ZnAg (P-3m1) by hybrid DFT (HSE06) => calculated band gap 0.00 eV [measured: ZnAg (phase not stated): band gap = 0 eV (metallic, no gap)]
Sc₂HfSe₄ (Cmmm, orthorhombic), lattice parameters set to Sc₂HfS₄ values by DFT (r2SCAN) => density of states within about 0.2 eV of the Fermi level 0.409 states/eV per atom
ordered PtSi₀.₅Ge₁.₅ (P3m1, trigonal) by DFT (LDA) => volume 20.8 Å³/atom
LaOsSi₃ (I4mm, tetragonal) by optPBE-vdW => lowest optical phonon at the zone centre (negative if imaginary) 113.0 cm⁻¹
SrCaAuSb (F-43m) by DFT (LDA) => hole mass (harmonic mean over directions) 0.084 m_e, shear modulus (Hill average) 23.29 GPa, Young's modulus (Hill average) 60.85 GPa, elastic constant C11 100.1 GPa, elastic constant C12 28.63 GPa
Si₂CN₄ (Aea2, orthorhombic), (001) plane strained biaxially by -0.5% by DFT (r2SCAN) => lattice constant a 5.441 Å, lattice constant b 13.86 Å, lattice constant c 4.858 Å, density 2.253 g/cm³, mean distance to the nearest neighbour 1.487 Å, shortest distance from Si to its first shell of neighbours 1.684 Å [measured: Si2CN4 (Aea2): a = 5.44, b = 13.58, c = 4.81 Å (powder, diffraction, on the paper's own axes)]
CsYSnCl6 (P312) by hybrid DFT (HSE06) => calculated smallest direct gap 4.911 eV
ScGaAlN₃ (I4mm, tetragonal) by TASK (remark: doubtful) => electron effective mass 0.34 m_e